DFT results

| Crystal | Space group | System | Theory | Result | experiment |
|---|---|---|---|---|---|
| trigonal In2As4N3Sb3 | #156 | - | r2SCAN+rVV10 | near-Fermi-level density of states (DOS, window half-width ≈ 0.4 eV) 0.401 states/eV per atom | - |
| chalcopyrite CuInSe2 | I-42d | - | PBE+D3(BJ) | atomic volume 24.8 A^3/atom | volume 24.24 Å³/atom (diffraction) |
| orthorhombic Sr2BiTaO6 | #38 | +2% (010) biaxial strain, out-of-plane dimension fixed | SevenNet-0 (machine-learned potential) | energy difference ΔE with respect to the unstrained lattice 3.845 meV/atom; mean in-plane stress σ∥ (positive = tensile) 1.645 GPa | - |
| Cu2In2SSe3 | C2 | - | LDA | formation energy per atom -0.45 eV per atom | - |